Simulation summary

## Ge4SiC3 [P3m1]
DFT-PBEsol results
remark: doubtful: it includes the strain energy of another functional's geometry
heat of formation: 0.37 eV/atom

## VRh2Sn [I4/mmm]
DFT-PBEsol results
average DOS within approximately ±0.2 eV of the Fermi level: 0.823 states/eV per atom
Fermi-surface average of v_F: 2.236 10⁵ m/s
spin polarisation of the electronic states near the Fermi level: 70.38 %
largest atomic spin magnetic moment: 1.046 μB

## NbReS2Se2 [R3m], +3% biaxial strain in the (0001) plane
LDA (VWN) results
remark: doubtful: the average over energy may be far from the value at the Fermi level itself, and can even change the other way
average DOS within approximately ±0.2 eV of the Fermi level: 0.658 states/eV per atom

## Zn3HgSe4 [Pm], -1% (010) biaxial strain
MACE-MPA-0+D3(BJ) (machine-learned potential) results
volume per atom: 24.2 Å^3/atom

## kesterite-type MgCu2SnS4, ε_[001] = -0.75%, uniaxial
PBE+D3(BJ) results
conduction-band effective mass: 0.13 m_e

## Mg2CdZn3O6 [Cm], ε_[001] = -1.5%, uniaxial
DFT-r2SCAN results
static ε_r: 8.0

## SiGe5N8 [I-4]
DFT-PBEsol results
remark: without LO-TO splitting
maximum zone-center phonon frequency (no LO-TO splitting): 865 cm⁻¹

## Ga2InAl2N5 [R3m], +2% (0001) biaxial strain, out-of-plane dimension fixed
DFT-PBE results
strain energy: 13.04 meV atom⁻¹
⟨σ_∥⟩ (tension positive): 9.998 GPa

## Li8SnO6 (octalithium stannate) [P63cm]
DFT-HSE06 results
theoretical VBM–CBM gap: 4.25 eV

## Nb2SeTe3, isolated sheet, uniaxial Δa/a_0 = -0.8%, with a the shortest lattice vector
DFT-PBEsol results
WF: 5.10 eV

## ZrTiS4 [P4/nbm], started as P4/nbm
r2SCAN+rVV10 results
theoretical VBM–CBM gap: 0.53 eV

## BaCaTi2O6 [Fm-3m], using the BaSrTi2O6 cell parameters
PET-OMAD-S+D3(BJ) (machine-learned potential) results
wavenumber of the lowest-lying optical phonon at the Brillouin zone centre (negative if imaginary): -135.9 cm⁻¹

## FeCoSi2 [P21]
DFT (LDA) results
largest atomic spin magnetic moment: 0.645 μB

## CaCO3 [Pnma], +1.6% biaxial strain in the (001) plane
DFT-r2SCAN results
volume per atom: 12.6 Å^3/atom
expt.: unstrained CaCO3 (Pnma): volume = 11.35 Å³/atom (diffraction)

## AgIn [P4/mmm]
r2SCAN+D4 results
average DOS within approximately ±0.2 eV of the Fermi level: 0.324 states/eV per atom
Fermi-surface average of v_F: 12.22 10⁵ m/s

## CuIn [R-3m]
DFT-PBEsol results
volume per atom: 17.3 Å^3/atom